Simulation summary

PET-OMat-S (machine-learned potential) run on Ag₄In₄Te₃Se₅ (#1) finished: formation enthalpy = -0.37 eV atom⁻¹
r2SCAN run on BeZnS2 (Pna21), (100) surface, 12.4 Å film finished: VBM depth below vacuum = 6.45 eV
OFR2 run on Ni2Cu4Al9 (P-3m1), neutral Al-on-Cu antisite (next to 8 Al and 3 Cu), 45-atom cell, from the pure elements (remark: doubtful: it includes the strain energy of another functional's geometry) finished: energy of formation = 1.98 eV
r2SCAN run on Ca₂MnIr₄P₃ (#115), Cu substituting for Ir (site 2 of 3), 25% Cu-doped (remark: not the ground state) finished: a-axis lattice constant = 4.071 angstrom, c-axis lattice parameter = 9.869 angstrom, mean dopant-site bond length (CN = 4) = 2.421 angstrom, volumetric strain based on volume per atom = 0.204 %
MACE-MPA-0 (machine-learned potential) run on RbTlI₂ (#160) finished: lowest Γ-point phonon frequency excluding acoustic modes (imaginary reported as negative) = 26.89 cm⁻¹
HSE06 run on (100)-oriented ZrCoPt₂ surface (#139), 5.8 Å thin film finished: vacuum work function = 4.44 eV
PBEsol+DMFT run on TaRu₂ (#227) finished: largest lasting magnetic moment of any d shell in the paramagnetic regime = 0.136 μB, max. d-shell μ_inst = 1.558 μB, effective mass enhancement = 1.152
r2SCAN run on Hf₂Nb₂WC₅ (#160), P substituting for C (next to 6 Hf), 1 out of 20 finished: substitutional energy = 1.32 eV
SCAN+rVV10 run on Mg₅Ta₃N₈ (#166), neutral Mg vacancy (site 1 of 3), 32-atom supercell, elemental reference states (remark: doubtful: it includes the strain energy of another functional's geometry) finished: energy of formation = 3.36 eV
PBEsol+U run on (110)-oriented Ag₂PdCoF₆ surface (#2), 6.4 Å thin film (remark: doubtful: it includes the strain energy of another functional's geometry) finished: surface formation energy = 0.80 J/m²
HSE06 run on Pt₂B (#194), Li substituting for Pt, 1 out of 16 finished: DOS within ~0.4 eV of EF = 0.344 states/eV per atom
vdW-DF3-opt1 run on Hf3RhCu2, (110) film, about 9 Å thick ({110} on the underlying cubic axes) finished: calculated E_gap = 0.00 eV
GAM run on Ti₂GeN (#166), neutral N vacancy, simulation box of 28 atoms finished: DOS within ~0.4 eV of EF = 0.731 states/eV per atom
PBEsol run on Mg3Ru (I4/mmm), (100) surface, 6.1 Å film (remark: doubtful: the cell's symmetry or starting geometry may have kept it from a lower structure) finished: vacuum work function = 3.81 eV
PBEsol run on Al4NAs3 (C2), neutral Al vacancy (next to 4 As), 48-atom cell finished: mean radial displacement of the defect's first coordination shell (positive outward) = -0.499 angstrom, maximum atomic displacement in the host lattice = 0.596 angstrom
HISS run on (100)-oriented Pd₂PtSn₂ surface (#36), 8.6 Å thin film finished: vacuum work function = 4.70 eV
DD-RSH-CAM run on RbMgAuTe₂ (#12) finished: calculated largest spacing between adjacent energy levels near the Fermi level = 3.381 eV, calculated E_LUMO − E_HOMO = 3.381 eV
r2SCAN run on (100)-oriented Sn₂HgBi₂ surface (#2), 8.8 Å thin film (remark: doubtful) finished: DOS within ~0.2 eV of EF = 0.407 states/eV per atom
HSE06 run on Cd4ZnS3Se2 (Cm), (010) surface, 4.1 Å film finished: calculated lowest direct bandgap = 3.064 eV
optB88-vdW run on (112̄0)-oriented GaAl₅ surface (#187), 5.7 Å thin film (remark: doubtful: it includes the strain energy of another functional's geometry) finished: surface formation energy = 0.85 J/m²
PET-OMAD-S (machine-learned potential) run on Cd₂HgTe₃ (#36) finished: V/N = 34.4 Å3/atom
HSE06 run on Sr₃Ca₃SnS₈ (#166), Sb substituting for Ca, 1 out of 6 finished: calculated largest spacing between adjacent energy levels near the Fermi level = 1.163 eV, calculated E_LUMO − E_HOMO = 0.000 eV
r2SCAN run on CaNiF6 (R-3) finished: calculated largest spacing between adjacent energy levels near the Fermi level = 2.380 eV, calculated E_LUMO − E_HOMO = 2.380 eV
PBEsol run on Ba₂CaTcO₆ (#87) finished: V/N = 14.2 Å3/atom
r2SCAN run on RuNiGaAl (#47), Sn substituting for Al, 25% Sn-doped finished: a-axis lattice constant = 3.039 angstrom, cell length b = 4.169 angstrom, c-axis lattice parameter = 4.131 angstrom, mean dopant-site bond length (CN = 8) = 2.613 angstrom, volumetric strain based on volume per atom = 3.754 %
r2SCAN run on EuMg₂Si₂ (#69) finished: net magnetization = 1.43 μB per atom
LDA run on (110)-oriented Ca₃Mg₂Al surface (#123), 8.1 Å thin film finished: DOS within ~0.2 eV of EF = 0.934 states/eV per atom
PBEsol run on (001)-oriented Zr₂Nb₂C₃ surface (#12), 5.3 Å thin film finished: surface formation energy = 2.52 J/m²
MACE-MPA-0 (machine-learned potential) run on (110)-oriented Ti₂Fe surface (#139), 10.4 Å thin film finished: surface formation energy = 1.91 J/m²
LDA run on A15 Mo3Ge (Pm-3n), Al substituting for Ge, 25% Al finished: DOS within ~0.4 eV of EF = 0.510 states/eV per atom
EAM (force field) run on purple gold (AuAl₂) finished: V/N = 19.9 Å3/atom; vs measured: volume 18.00 Å³/atom (diffraction)
PBEsol run on (010)-oriented GaAl₄PAs₄ surface (#8), 6.0 Å thin film finished: calculated lowest direct bandgap = 0.546 eV